Calculated properties

Crystal  Symmetry  Case  experiment  Functional  Remark  Result
Zr<sub>2</sub>W<sub>2</sub>S<sub>3</sub>Se<sub>5</sub>  P3m1, trigonal  -  -  GFN1-xTB (tight binding)  doubtful: it relaxed to a cell whose proportions differ from the given one's by over 8%  elastic constant C33 76.57 GPa; elastic constant C44 8.23 GPa
magnesium iodide (MgI<sub>2</sub>)  R-3m, rhombohedral  -  -  PBE+D3(BJ)  -  elastic constant C33 22.10 GPa; elastic constant C44 5.53 GPa; Poisson's ratio (Hill average) 0.252
WMoS4  P-6m2  -  -  optB88-vdW  -  elastic constant C33 52.71 GPa; elastic constant C44 13.79 GPa; Poisson's ratio (Hill average) 0.233
wurtzite GaN  P63mc  -  C33 398 GPa (wurtzite), C44 105 GPa (wurtzite, single crystal, bulk), Poisson's ratio 0.23 (biaxial strain, survey of literature data, x-ray lattice strain), Vickers hardness 15.1 GPa, longitudinal speed of sound 7.799 km/s (single crystal, average of measured single-crystal elastic constants), transverse speed of sound 4.444 km/s (single crystal, average of measured single-crystal elastic constants)  DFT-PBE  -  elastic constant C33 354.2 GPa; elastic constant C44 89.33 GPa; Poisson's ratio (Hill average) 0.245; Vickers hardness (empirical estimate) 15.78 GPa; longitudinal speed of sound in a polycrystal 7.241 km/s; transverse speed of sound in a polycrystal 4.205 km/s
AlGaInAs<sub>3</sub>  P3m1, trigonal  -  -  DFT-r2SCAN  -  elastic constant C33 137.9 GPa; elastic constant C44 33.72 GPa; Poisson's ratio (Hill average) 0.263; Vickers hardness (empirical estimate) 5.816 GPa; longitudinal speed of sound in a polycrystal 4.948 km/s; transverse speed of sound in a polycrystal 2.805 km/s
Co<sub>6</sub>YCeB<sub>4</sub>  P6/mmm, hexagonal  -  -  DFT-PBEsol  -  elastic constant C33 330.0 GPa; elastic constant C44 128.4 GPa
Mg2PBr  R3m  on the lattice of Mg2PI  -  vdW-DF-cx  -  elastic constant C33 3.44 GPa; elastic constant C44 4.17 GPa; Poisson's ratio (Hill average) 0.243; longitudinal speed of sound in a polycrystal 3.103 km/s; transverse speed of sound in a polycrystal 1.809 km/s; elastic Debye temperature 191.1 K
wurtzite AlAs  P63mc  on the lattice of GaAs  unstrained AlAs (F-43m): longitudinal speed of sound 5.7 km/s (approximate, derived from GaAs/AlAs superlattice line frequencies with elastic model, along growth axis, Raman folded acoustic phonons); unstrained AlAs (cubic, F-43m): Debye temperature 417 K (300 K)  DFT-PBEsol  -  elastic constant C33 145.7 GPa; elastic constant C44 30.76 GPa; longitudinal speed of sound in a polycrystal 5.763 km/s; transverse speed of sound in a polycrystal 3.210 km/s; elastic Debye temperature 374.1 K
selenium (Se)  P3<sub>1</sub>21, trigonal  -  C33 74.1 GPa, C44 18.3 GPa (at room temperature, on a single crystal), Poisson's ratio 0.27  DFT (LDA)  -  elastic constant C33 130.5 GPa; elastic constant C44 60.84 GPa; Poisson's ratio (Hill average) 0.255
tungstenite (tungsten disulfide)  P6<sub>3</sub>/mmc, hexagonal  -  -  r²SCAN+rVV10  -  elastic constant C33 51.09 GPa; elastic constant C44 16.21 GPa; Poisson's ratio (Hill average) 0.214
SrMg2Bi2  P-3m1  -  -  DFT-PBEsol  -  elastic constant C33 60.67 GPa; elastic constant C44 25.93 GPa; Poisson's ratio (Hill average) 0.234; longitudinal speed of sound in a polycrystal 3.398 km/s; transverse speed of sound in a polycrystal 2.003 km/s; elastic Debye temperature 209.6 K
wurtzite GaP  P63mc  -  -  DFT-PBEsol  -  elastic constant C33 188.7 GPa; elastic constant C44 42.45 GPa
alpha-sodium disulfide  P-62m, hexagonal  -  -  DFT-PBE  -  elastic constant C33 59.28 GPa; elastic constant C44 7.69 GPa; Poisson's ratio (Hill average) 0.294; longitudinal speed of sound in a polycrystal 4.688 km/s; transverse speed of sound in a polycrystal 2.533 km/s; elastic Debye temperature 296.5 K
WMoO2S2  P-6m2  -  -  PBE+D3(BJ)  -  elastic constant C33 60.41 GPa; elastic constant C44 10.88 GPa
hcp palladium  P6<sub>3</sub>/mmc, hexagonal  -  Pd (Fm-3m): longitudinal speed of sound 4.68 km/s; Pd (fcc, Fm-3m): Poisson's ratio 0.394, transverse speed of sound 1900 m/s; Pd (phase not stated): Debye temperature 275 K (calorimetric, from heat capacity near T = half theta)  DFT-PBEsol  -  elastic constant C33 300.8 GPa; elastic constant C44 31.62 GPa; Poisson's ratio (Hill average) 0.402; longitudinal speed of sound in a polycrystal 4.622 km/s; transverse speed of sound in a polycrystal 1.868 km/s; elastic Debye temperature 257.7 K
1T-hafnium diselenide  -  -  -  PBE+D3(BJ)  -  elastic constant C33 46.12 GPa; elastic constant C44 14.13 GPa
NbSiAs  P4/nmm, tetragonal  -  -  DFT-PBEsol  -  elastic constant C33 338.0 GPa; elastic constant C44 74.72 GPa; Poisson's ratio (Hill average) 0.247; longitudinal speed of sound in a polycrystal 6.639 km/s; transverse speed of sound in a polycrystal 3.846 km/s; elastic Debye temperature 505.9 K
Hf<sub>2</sub>PbCaO<sub>6</sub>  P4/mmm, tetragonal  -  -  DFT-r2SCAN  -  elastic constant C33 361.7 GPa; elastic constant C44 64.77 GPa; Poisson's ratio (Hill average) 0.280; longitudinal speed of sound in a polycrystal 5.962 km/s; transverse speed of sound in a polycrystal 3.295 km/s; elastic Debye temperature 455.3 K
MoSeTe  P-6m2, hexagonal  -  -  rev-vdW-DF2  -  elastic constant C33 49.66 GPa; elastic constant C44 18.76 GPa
GeSi<sub>2</sub>C<sub>3</sub>  P6<sub>3</sub>mc, hexagonal  on the lattice of SnSi2C3  -  DFT-r2SCAN  -  elastic constant C33 377.0 GPa; elastic constant C44 140.2 GPa; Poisson's ratio (Hill average) 0.064; longitudinal speed of sound in a polycrystal 9.545 km/s; transverse speed of sound in a polycrystal 6.515 km/s; elastic Debye temperature 919.1 K
Al<sub>2</sub>ScInN<sub>4</sub>  P-42m, tetragonal  -  -  DFT-PBE  -  elastic constant C33 231.2 GPa; elastic constant C44 91.37 GPa; Poisson's ratio (Hill average) 0.307; longitudinal speed of sound in a polycrystal 7.582 km/s; transverse speed of sound in a polycrystal 3.998 km/s; elastic Debye temperature 568.6 K
Mg<sub>5</sub>S<sub>2</sub>Se<sub>3</sub>  I-4m2, tetragonal  -  -  DFT-PBE  -  elastic constant C33 61.46 GPa; elastic constant C44 25.53 GPa; Poisson's ratio (Hill average) 0.341; longitudinal speed of sound in a polycrystal 5.118 km/s; transverse speed of sound in a polycrystal 2.516 km/s; elastic Debye temperature 286.5 K
Zn2STe  R3m  -  -  DFT-PBE  -  elastic constant C33 103.2 GPa; elastic constant C44 22.10 GPa; Poisson's ratio (Hill average) 0.292; longitudinal speed of sound in a polycrystal 4.226 km/s; transverse speed of sound in a polycrystal 2.291 km/s; elastic Debye temperature 260.5 K
ReSSe  P-3m1, trigonal  -  -  PBE+D3(BJ)  -  elastic constant C33 73.93 GPa; elastic constant C44 18.35 GPa; Poisson's ratio (Hill average) 0.266
wurtzite cadmium sulfide  -  -  C33 94.8 GPa (wurtzite), C44 15 GPa (greenockite, 298 K), Poisson's ratio 0.38 (hexagonal, polycrystal, 293 K), longitudinal speed of sound 4.5 km/s (single crystal, 300 K, piezoelectrically active mode), transverse speed of sound 1800 m/s (hexagonal, class 6mm, piezoelectrically stiffened shear mode v4D), Debye temperature 219 K (wurtzite, 0 K)  DFT-PBEsol  -  elastic constant C33 95.55 GPa; elastic constant C44 15.01 GPa; Poisson's ratio (Hill average) 0.371; longitudinal speed of sound in a polycrystal 4.187 km/s; transverse speed of sound in a polycrystal 1.893 km/s; elastic Debye temperature 217.9 K
GeSi3C4  P3m1  -  -  GFN1-xTB (tight binding)  -  elastic constant C33 426.0 GPa; elastic constant C44 107.8 GPa
hexagonal tungsten carbide  -  -  C33 972 GPa (single crystal), C44 328 GPa (single crystal), Poisson's ratio 0.21 (ceramic, typical value), longitudinal speed of sound 7.18 km/s (ceramic, 98.5% dense, sound velocity measurement), transverse speed of sound 4.3 km/s (ceramic, hot-pressed, 2.8 wt% W2C, about 1% porosity), Debye temperature 621 K (calorimetric, per gram-atom of alloy, low-temperature heat capacity)  DFT-r2SCAN  -  elastic constant C33 991.5 GPa; elastic constant C44 314.3 GPa; Poisson's ratio (Hill average) 0.201; longitudinal speed of sound in a polycrystal 7.135 km/s; transverse speed of sound in a polycrystal 4.363 km/s; elastic Debye temperature 656.9 K
Ga<sub>3</sub>PAs<sub>2</sub>  P3m1, trigonal  -  -  DFT-PBEsol  -  elastic constant C33 154.2 GPa; elastic constant C44 41.00 GPa; Poisson's ratio (Hill average) 0.241; Vickers hardness (empirical estimate) 7.000 GPa; longitudinal speed of sound in a polycrystal 5.234 km/s; transverse speed of sound in a polycrystal 3.058 km/s
SiGe  P3m1, trigonal  -  -  DFT-r2SCAN  -  elastic constant C33 189.0 GPa; elastic constant C44 56.99 GPa; Poisson's ratio (Hill average) 0.206; Vickers hardness (empirical estimate) 9.519 GPa; longitudinal speed of sound in a polycrystal 6.606 km/s; transverse speed of sound in a polycrystal 4.018 km/s
B<sub>2</sub>PAs  P-4m2, tetragonal  -  -  GFN1-xTB (tight binding)  -  elastic constant C33 289.4 GPa; elastic constant C44 155.3 GPa; Poisson's ratio (Hill average) 0.174; Vickers hardness (empirical estimate) 19.82 GPa; longitudinal speed of sound in a polycrystal 8.872 km/s; transverse speed of sound in a polycrystal 5.575 km/s
AgHF2  R-3m  -  -  DFT-PBE  -  elastic constant C33 56.67 GPa; elastic constant C44 3.90 GPa; Poisson's ratio (Hill average) 0.435; longitudinal speed of sound in a polycrystal 3.268 km/s; transverse speed of sound in a polycrystal 1.106 km/s; elastic Debye temperature 151.9 K
Al2AsSb  P3m1  on the lattice of Ga2AsSb  -  DFT-PBEsol  -  elastic constant C33 124.5 GPa; elastic constant C44 29.14 GPa; Poisson's ratio (Hill average) 0.280; longitudinal speed of sound in a polycrystal 5.168 km/s; transverse speed of sound in a polycrystal 2.857 km/s; elastic Debye temperature 321.6 K